DFT results

DFT-HSE06 run on Ca2CdP2 (space group Cmc21, #36) finished: computed minimum vertical gap between the valence and conduction bands = 2.03 eV, computed band gap with SOC = 2.02 eV, ρ = 3.54 g cm⁻³, ΔE vs. competing phases = -43 meV atom⁻¹ [expt.: optical gap = 1.98 eV (at an unstated temperature, by optical measurements)]
DFT-HSE06 run on O4SnTi (space group P-421m, #113) finished: computed minimum vertical gap between the valence and conduction bands = 3.49 eV, computed band gap with SOC = 3.49 eV
DFT-HSE06 run on BrSbSe (space group Pnma, #62) finished: computed minimum vertical gap between the valence and conduction bands = 2.11 eV
DFT-HSE06 run on Be3CdSe4 (space group R3m, #160) finished: computed minimum vertical gap between the valence and conduction bands = 2.51 eV
DFT-HSE06 run on CFLaN2 (space group Cmcm, #63) finished: computed minimum vertical gap between the valence and conduction bands = 3.95 eV
DFT-HSE06 run on Mg3Al4O9 (space group Cmm2) finished: computed minimum vertical gap between the valence and conduction bands = 4.77 eV, ρ = 3.03 g cm⁻³, ΔE vs. competing phases = 182 meV atom⁻¹
DFT-HSE06 run on enargite-type Cu3PS4 finished: computed minimum vertical gap between the valence and conduction bands = 2.52 eV, ρ = 4.13 g cm⁻³, ΔE vs. competing phases = -92 meV atom⁻¹
DFT-HSE06 run on Ge4SSe3 (space group Pmn21, #31) finished: computed minimum vertical gap between the valence and conduction bands = 0.96 eV
DFT-HSE06 run on InSiS3 (space group P-31m) finished: computed minimum vertical gap between the valence and conduction bands = 2.93 eV, computed band gap with SOC = 2.11 eV
r²SCAN+rVV10 run on Bi2Se2Te (space group Pnma, #62) finished: computed minimum vertical gap between the valence and conduction bands = 1.13 eV [expt.: Bi2Se2Te (alloy, R-3m): band gap = 0.25 eV (ARPES at 10-80 K)]
DFT-HSE06 run on Mg2N3Sb (space group C2/m, #12) finished: computed minimum vertical gap between the valence and conduction bands = 3.71 eV, ρ = 5.54 g cm⁻³, ΔE vs. competing phases = 46 meV atom⁻¹
DFT-HSE06 run on K3Ta(O2)4 (space group I-42m) finished: computed minimum vertical gap between the valence and conduction bands = 5.60 eV
DFT-HSE06 run on Cd2O3Zn (space group Imm2, #44) finished: computed minimum vertical gap between the valence and conduction bands = 1.27 eV, ρ = 6.37 g cm⁻³, ΔE vs. competing phases = 40 meV atom⁻¹
HSE06+D3 run on zinc-blende CdTe (space group F-43m) finished: computed minimum vertical gap between the valence and conduction bands = 1.69 eV, ρ = 5.96 g cm⁻³, ΔE vs. competing phases = -250 meV atom⁻¹ [expt.: band gap = 1.45 eV (bulk), density = 5.87 g/cm³ (cubic, 300 K)]
DFT-HSE06 run on Bi2GeO5 (space group Cmc21, #36) finished: computed minimum vertical gap between the valence and conduction bands = 3.84 eV [expt.: Bi2GeO5 (orthorhombic, Cmc21): optical gap = 3.35 eV (powder, nanostructure, from absorption edge near 370 nm, nanosheet microflowers, UV-vis diffuse reflectance)]
DFT-HSE06 run on Ag2GeHgSeTe3 (space group Cm, #8) finished: computed minimum vertical gap between the valence and conduction bands = 0.34 eV, ρ = 6.39 g cm⁻³, ΔE vs. competing phases = 16 meV atom⁻¹
DFT-HSE06 run on Ag2CdGeTe4 (space group I-4, #82) finished: computed minimum vertical gap between the valence and conduction bands = 0.82 eV, computed band gap with SOC = 0.57 eV
DFT-HSE06 run on HfTe4 (space group P21/m, #11) finished: computed minimum vertical gap between the valence and conduction bands = 0.75 eV
DFT-r2SCAN run on Pb2Lu2O7 (space group Fd-3m) finished: computed minimum vertical gap between the valence and conduction bands = 1.39 eV
DFT-HSE06 run on O13Ti8 (space group R-3, #148) finished: computed minimum vertical gap between the valence and conduction bands = 0.64 eV
DFT-HSE06 run on GaLuO3 (space group P63cm, #185) finished: computed minimum vertical gap between the valence and conduction bands = 4.60 eV, computed band gap with SOC = 4.56 eV
DFT-HSE06 run on Cu2O7Sr4 (space group P21/c, #14) finished: computed minimum vertical gap between the valence and conduction bands = 2.44 eV, computed band gap with SOC = 2.41 eV, ρ = 5.43 g cm⁻³, ΔE vs. competing phases = 37 meV atom⁻¹
DFT-HSE06 run on O3PtZn (space group R3c, #161) finished: computed minimum vertical gap between the valence and conduction bands = 2.46 eV
DFT-HSE06 run on Gd2MgO4 (space group Pnma) finished: computed minimum vertical gap between the valence and conduction bands = 4.59 eV, computed band gap with SOC = 4.59 eV
DFT-HSE06 run on AgFeO7V2 (space group P-1, #2) finished: computed minimum vertical gap between the valence and conduction bands = 2.73 eV
DFT-HSE06 run on CdCu2S2Se2Si (space group Pmn21, #31) finished: computed minimum vertical gap between the valence and conduction bands = 1.84 eV, ρ = 4.82 g cm⁻³, ΔE vs. competing phases = 11 meV atom⁻¹
DFT-r2SCAN run on MgO5Zn4 (space group P3m1, #156) finished: computed minimum vertical gap between the valence and conduction bands = 1.46 eV [expt.: Zn0.8Mg0.2O (alloy, Fm-3m): smallest direct gap = 4.73 eV (film, abstract says band gap)]
DFT-HSE06 run on AgCdInSe3 (space group Cm, #8) finished: computed minimum vertical gap between the valence and conduction bands = 0.74 eV, computed band gap with SOC = 0.70 eV, ρ = 5.54 g cm⁻³, ΔE vs. competing phases = 14 meV atom⁻¹
DFT-HSE06 run on BiO3Zn (space group R3, #146) finished: computed minimum vertical gap between the valence and conduction bands = 2.25 eV
DFT-r2SCAN run on HfS2 (space group Pnma, #62) finished: computed minimum vertical gap between the valence and conduction bands = 0.95 eV
DFT-HSE06 run on Cr4CuFeSe8 (space group F-43m, #216) finished: computed minimum vertical gap between the valence and conduction bands = 1.23 eV, computed band gap with SOC = 0.50 eV
DFT-r2SCAN run on O9V2Zn4 (space group P21, #4) finished: computed minimum vertical gap between the valence and conduction bands = 2.73 eV